| Formula | Symmetry | Method | Remark | Incompressibility [GPa] | expt. |
|---|---|---|---|---|---|
| Hf<sub>4</sub>VGa<sub>3</sub> | I4/mcm | SevenNet-0 (machine-learned potential) | - | 124 | - |
| Mg<sub>3</sub>Bi<sub>2</sub> | R-3c | DFT (PBEsol) | - | 36 | Mg3Bi2 (P-3m1): bulk modulus = 38.4 GPa (resonant ultrasound spectroscopy) |
| Na<sub>2</sub>LiRh<sub>3</sub>S<sub>6</sub> | R-3 | hybrid DFT (HSE06) | - | 76 | - |
| Cu<sub>3</sub>Al<sub>2</sub>GaTe<sub>6</sub> | P31m | DFT (PBEsol) | - | 54 | - |
| MgZnGa | C2/m | PET-MAD-S 1.6 (machine-learned potential) | - | 63 | - |
| galaxite (MnAl<sub>2</sub>O<sub>4</sub>) | - | MACE-MPA-0 (machine-learned potential) | not the ground state | 186 | bulk modulus = 200 GPa (single crystal, Brillouin scattering) |
| Ga<sub>7</sub>N<sub>2</sub>P<sub>5</sub> | I-4m2 | MACE-MPA-0 (machine-learned potential) | - | 86 | - |
| CuHg<sub>2</sub>GaS<sub>4</sub> | I-4 | SevenNet-0 (machine-learned potential) | - | 58 | - |
| Mg<sub>3</sub>La<sub>3</sub>PdAu<sub>2</sub> | P-62m | MACE-MPA-0 (machine-learned potential) | - | 59 | - |
| Ta<sub>3</sub>RhPt<sub>2</sub> | P4/mmm | DFT (r2SCAN) | - | 262 | - |
| K2TaNbO6 | Fm-3m | DFT (PBEsol) | - | 196 | - |
| AuIn<sub>2</sub> | I4/mcm | DFT (PBEsol) | - | 79 | - |